Simulation summary

According to HSE06, a (101) slab of intermetallic Sc₃PdNi₂ in P4/mmm (12.0 Å film) has a workfunction of 3.4 eV. According to PBEsol, Sc₂Te₃ (scandium(III) telluride) in C2/m has a B0 of 40 GPa. According to vdW-DF, a (110) slab of magnesium lanthanum silicide MgLaSi₂ in I4₁/amd (7.6 Å film) has a workfunction of 3.3 eV. At the r2SCAN level, a neutral vacant Zr site (Va_Zr) in hafnium zirconium carbide HfZrC in P3m1 (27-atom cell) shows an average outward relaxation of the first-neighbor shell around the defect of 0.127 Å and a largest displacement of a host atom of 0.128 Å. At the TPSSh level, neutral P on the Ga site (P_Ga) (site 1 of 2) in indium gallium phosphide InGa₆P₇ in R3 (28-atom cell) shows a theoretical maximum gap around the Fermi energy of 0.915 eV and a theoretical HOMO-LUMO gap of 0.771 eV. According to LDA, a (112̄0) slab of NiAs-type aluminium phosphide (8.9 Å film) has an electronic DOS in a window of about ±0.4 eV centered on the Fermi energy of 0.222 states/eV per atom. According to PBEsol, CdS (cadmium sulphide) in Pmmn has a mean atomic volume of 27 A^3/atom. Experiment gives CdS (F-43m) a volume of 24.81 Å³/atom (diffraction). According to rev-vdW-DF2, Ag at the Ni position (Ag_Ni) (4-fold site) in calcium nickel gallium silicide Ca₂Ni₃GaSi₄ in C222 (1 in 9) has an electronic DOS in a window of about ±0.4 eV centered on the Fermi energy of 0.367 states/eV per atom. According to LDA (VWN), β-molybdenum digermanide in I4/mmm has an electronic DOS in a window of about ±0.4 eV centered on the Fermi energy of 0.265 states/eV per atom. At the HSE06 level, the iron nickel phosphide FeNi₃P₂ in C2/c shows an electronic DOS in a window of about ±0.4 eV centered on the Fermi energy of 0.227 states/eV per atom. At the r2SCAN level, a (112̄0) slab of Sc₂SbS in R3̄m (9.5 Å film) shows an E_surf of 1.0 J m-2. At the PBEsol level, a 2D sheet of hafnium zirconium tantalum selenide HfZrTa₂Se₈ shows a workfunction of 4.9 eV. According to SevenNet-l3i5+D3(BJ) (machine-learned potential), a neutral vacant In site (Va_In) (site 2 of 2) in zinc indium titanium oxide ZnIn₂TiO₆ in R3 (40-atom cell, from the pure elements) has an E_form of 7.3 eV. At the PBEsol level, a neutral vacant Br site (Va_Br) (next to 2 Mg) in cesium rubidium magnesium bromide CsRb₂MgBr₅ in Immm (36-atom cell, from the pure elements) shows an E_form of 3.8 eV. At the PBEsol level, a (100) slab of lanthanum cobalt nitride LaCoN₃ in P1̄ (12.1 Å film) shows a valence band maximum below the vacuum level of 2.9 eV. According to PBEsol, the barium magnesium hydride Ba₂MgH₆ in P3̄m1 has a heat of formation of -0.5 eV/atom.